{"formula": "Ti4Ni4GeSi3", "sg": "Pm", "case": "+1% uniaxial strain along [100]", "xc": "PBEsol", "cell length a [Å]": 6.180, "cell length b [Å]": 3.631, "cell parameter along the c axis [Å]": 6.976, "mass density [g/cm³]": 6.186, "mean distance to the closest neighbouring atom [Å]": 2.387, "minimum distance from Ti to its nearest neighbors [Å]": 2.566}
{"formula": "L10 NiFe", "sg": "P4/mmm", "xc": "PBEsol", "density of states N(E) averaged over approximately E_F ± 0.2 eV [states/eV per atom]": 0.645, "mean magnitude of the group velocity on the Fermi surface [10⁵ m/s]": 4.546, "spin polarisation near the Fermi level [%]": -31.03, "highest spin magnetic moment among all atomic sites [μ_B]": 2.534, "experimental value": "NiFe (alloy, Fm-3m): ordered moment = 2.6 μB (for Fe, neutron diffuse scattering)"}
{"formula": "K3ClBr2", "sg": "P-3m1", "xc": "LDA", "G_VRH [GPa]": 10.22, "isotropic Young's modulus in the Voigt–Reuss–Hill (VRH) scheme [GPa]": 26.60, "C11 [GPa]": 35.68, "C12 [GPa]": 12.32, "C13 [GPa]": 18.95}
{"formula": "C5FeO5", "sg": "C2/c", "xc": "LDA", "formation energy per atom [eV atom⁻¹]": -0.67}
{"formula": "Mn4GaC2As", "sg": "P-6m2", "case": "spins ferromagnetic", "xc": "RPA@PBEsol", "remark": "doubtful: it includes the strain energy of another functional's geometry", "formation energy per atom [eV atom⁻¹]": -0.10}
{"formula": "NaUO4", "sg": "R-3m", "xc": "r²SCAN", "lowest zone-centre optic mode frequency (negative when imaginary) [1/cm]": 123.7}
{"formula": "MgHfPd2", "sg": "Fm-3m", "xc": "LDA", "formation energy per atom [eV atom⁻¹]": -0.72}
{"formula": "HgN4H8Cl2", "sg": "C2/m", "xc": "HSE06", "calculated smallest direct gap [eV]": 4.603, "50th-percentile optical transition energy [eV]": 11.03}
{"formula": "KBe4As2P", "sg": "C2/m", "xc": "SevenNet-0 (machine-learned potential)", "volume per atom [A^3/atom]": 16.9}
{"formula": "ZrVO4", "sg": "P2/c", "case": "moments aligned ferromagnetically", "xc": "PBEsol", "formation energy per atom [eV atom⁻¹]": -2.98}
{"formula": "α-dimagnesium tricarbide", "xc": "PBEsol+D3", "directionally averaged hole effective mass (harmonic mean) [m₀]": 1.211}
{"formula": "V5Ru4Co", "sg": "P4/mmm", "case": "-2.25% biaxial strain in (001), no Poisson relaxation", "xc": "r²SCAN", "net spin moment [μ_B/atom]": 0.50}
{"formula": "Ca2Au2AsSb", "sg": "P3m1", "xc": "PBEsol", "formation energy per atom [eV atom⁻¹]": -0.84}
{"formula": "O'3-NaNiO2", "sg": "C2/m", "case": "-0.75% biaxial strain in the (001) plane", "xc": "LDA", "volume per atom [A^3/atom]": 9.2, "experimental value": "unstrained NaNiO2 (C2/m): volume = 9.98 Å³/atom (diffraction)"}
{"formula": "γ-iron disilicide", "xc": "MACE-MPA-0 (machine-learned potential)", "volume per atom [A^3/atom]": 13.1, "experimental value": "FeSi2 (P4/mmm): volume = 12.88 Å³/atom (diffraction)"}
{"formula": "IrBr2I2", "sg": "Cmmm", "xc": "HSE06+D3(BJ)", "remark": "doubtful: it includes the strain energy of another functional's geometry", "formation energy per atom [eV atom⁻¹]": -0.46}
{"formula": "ScHfIrCo", "sg": "F-43m", "xc": "r²SCAN", "net spin moment [μ_B/atom]": 0.26}
{"formula": "SrIn4As2", "sg": "C2/m", "xc": "PET-OMat-S (machine-learned potential)", "volume per atom [A^3/atom]": 27.8}
{"formula": "RuPt2NiAl4", "sg": "Cmmm", "case": "(010) biaxial strain, ε = +1%", "xc": "PET-OMat-S (machine-learned potential)", "volume per atom [A^3/atom]": 13.7}
{"formula": "BeMn3Te4", "sg": "P-4m2", "xc": "HSE06", "highest spin magnetic moment among all atomic sites [μ_B]": 4.469}
{"formula": "Sn2Ta2O7", "sg": "C2/m", "xc": "r²SCAN", "calculated smallest direct gap [eV]": 2.244}
{"formula": "HfPtS2Se2", "sg": "Cm", "xc": "r2SCAN+rVV10", "volume per atom [A^3/atom]": 22.1}
{"formula": "tetragonal zirconium oxide", "case": "[001], [110] shear strain component = +0.75%", "xc": "rigid-ion Morse (force field)", "remark": "doubtful", "E_strained − E_unstrained [meV atom⁻¹]": 0.215, "shear stress [GPa]": 0.832}
{"formula": "Ag3TlGa2S6", "sg": "I-4", "xc": "r²SCAN", "directionally averaged hole effective mass (harmonic mean) [m₀]": 0.408, "G_VRH [GPa]": 17.35, "isotropic Young's modulus in the Voigt–Reuss–Hill (VRH) scheme [GPa]": 47.63, "C11 [GPa]": 79.01, "C12 [GPa]": 55.70}
{"formula": "CaLaPt2Ni6B2", "sg": "P6/mmm", "xc": "PET-OMat-S (machine-learned potential)", "remark": "without LO-TO splitting", "highest phonon wavenumber at q = 0 (without LO–TO splitting) [1/cm]": 632}
{"formula": "PrVOSe2", "sg": "C2/m", "case": "(001) biaxial strain, ε = -0.5%", "xc": "PBEsol", "longest center-to-vertex distance in the V coordination polyhedron [Å]": 2.537, "ε_zz (z normal to the (001) plane) [%]": 0.367}
{"formula": "Ti4CoCu3", "sg": "Pmm2", "xc": "PET-OMat-S (machine-learned potential)", "lowest zone-centre optic mode frequency (negative when imaginary) [1/cm]": 96.23}
{"formula": "ZrIrZn5", "sg": "P4/mmm", "xc": "r²SCAN", "mass density [g/cm³]": 8.696, "mean distance to the closest neighbouring atom [Å]": 2.619, "cell length a [Å]": 4.405, "average of the 8 shortest interatomic distances from the Ir site [Å]": 2.548}
{"formula": "Sr3HfSnO7", "sg": "I4mm", "xc": "PBEsol", "electron band mass [m₀]": 0.43}
{"formula": "Ag2Au6InSb", "sg": "C2", "xc": "PET-OMAD-S (machine-learned potential)", "volume per atom [A^3/atom]": 18.0}
{"formula": "CoPt2Al5", "sg": "I4/mmm", "xc": "PBEsol", "calculated band gap [eV]": 0.00}
{"formula": "Ge4Se3Te", "case": "sheet", "xc": "HSEsol", "calculated band gap [eV]": 1.11}